Simulation summary

CsCu₂I₃ in Cmcm, #63; GW (G0W0@HSE06); computed Eg 3.57 eV
Ag3SbSe2S2 in C2, (110) surface; r2SCAN+rVV10; surface energy per unit area 0.38 J/m2
SrFe₂O₄ in P2₁/c, #14; r2SCAN+U; energy gain of the lowest magnetic state found (collinear or noncollinear) over the trial's own order 0.0 meV per magnetic atom; stabilisation energy of non-collinear magnetic order at fixed crystal structure 0.0 meV per magnetic atom; stabilisation energy of non-collinear magnetic order with respect to the lowest-energy collinear order 0.0 meV per magnetic atom; energy gain of noncoplanar order over the lowest coplanar or collinear state 0.0 meV per magnetic atom; energy gain of the most stable spin configuration, collinear or otherwise, over ferromagnetic alignment 272 meV per magnetic atom; magnetisation with non-collinear order allowed 0.00 T
beta-K2SO4-type Cs₂SeO₄; diffusion Monte Carlo on cohesion (with LDA's fixed nodes); DMC atomization energy per atom 3.77 eV/atom
calcite-type VBO₃ in R3̄c, #167; spin-polarised G0W0@HSE06; HSE06+G0W0 offset of the lowest empty d level above the conduction band minimum 0.00 eV
Ba₂Cu₃O₅ in Cmmm, #65; r2SCAN; formation enthalpy -1.62 eV/atom
Co₂C in Pnnm, #58; r2SCAN; density 7.98 g/cm3; signed distance to the hull of all other phases (positive above) 251 meV per atom; E_coh per atom 5.44 eV/atom; electronic DOS g(EF) 0.46 per eV per atom [experiment: density = 7.76 g/cm³]
calcite-type GaBO3 in R-3c; HSE06; magnetic moment 0.00 Bohr magnetons per atom
MnSc₂Se₂S₂ in Imma, #74; HSE06; computed Eg 2.00 eV
Cu2HgGeSeS3 in Cm; r2SCAN; volume 20.7 Å³ per atom
(111) LiCdSb surface in F4̄3m, #216; r2SCAN (remark: may be polar); surface energy per unit area 0.44 J/m2
Zn2TeS in Cm, (010) surface; r2SCAN; surface energy per unit area 0.33 J/m2
BaCaFe₄O₇ in Cc, #9; r2SCAN+U; bulk modulus B 103 GPa
Sn₅Se₆ in C2/m, #12; r2SCAN; density 5.83 g/cm3; signed distance to the hull of all other phases (positive above) 47 meV per atom; E_coh per atom 3.26 eV/atom; electronic DOS g(EF) 0.35 per eV per atom
FeSiB in C2/m, #12; PBEsol+DMFT at 600 K with a fixed double counting, paramagnetic; DMFT gap in the paramagnetic phase 0.0 eV; m*/m_band (DMFT) 2.03; DMFT electronic specific heat coefficient per formula unit 13.7 mJ/(mol K²); largest equal-time local moment along one axis in DMFT 1.70 Bohr magnetons; maximum persistent local magnetic moment along one axis in the paramagnetic state (DMFT) 0.50 Bohr magnetons
MnB in Cmcm, #63; r2SCAN; magnetic moment 1.04 Bohr magnetons per atom [experiment: saturation moment per atom = 0.77 μB (10 K, vibrating-sample magnetometry)]
Ti₂V₂C₃ in R3̄m, #166; r2SCAN; volume 10.5 Å³ per atom
FePt₅ in Cmmm, #65; r2SCAN; density 19.16 g/cm3; signed distance to the hull of all other phases (positive above) -3 meV per atom; E_coh per atom 5.73 eV/atom; electronic DOS g(EF) 0.71 per eV per atom
GaCr₅Se₈ in C2/m, #12, double counting: fixed, bands: pbesol, kelvin: 600; PBEsol+DMFT at 600 K with a fixed double counting, paramagnetic; DMFT gap in the paramagnetic phase 0.5 eV; long-lived local magnetic moment (DMFT) 3.25 Bohr magnetons; largest equal-time local moment along one axis in DMFT 3.47 Bohr magnetons
(010) TlCu₂Se₂S surface in Cmc2₁, #36; r2SCAN; work function φ 5.46 eV
Al₂CS in R3̄m, #166; HSE06; computed Eg 2.30 eV
Na₂NbH₆ in I4/mmm, #139; r2SCAN (remark: the crystal is unstable); ΔE for H₂ release -0.33 eV per molecule
Mn3Co4Ge6 in Cmm2; r2SCAN; largest local moment 3.99 Bohr magnetons; μ_0M_s 0.70 T; magnitude of the spin polarisation of the Fermi-level density of states 16 %; FM stabilisation energy against the most favourable competing order 8 meV per magnetic atom
orthorhombic BeSiN₂ in Pna2₁, #33; AFQMC on the volume (with the RPA's size correction); AFQMC bulk modulus 235.5 GPa; V0 (AFQMC) 8.37 Å³ per atom; AFQMC volume correction 0.5 % [experiment: volume = 8.36 Å³/atom (diffraction)]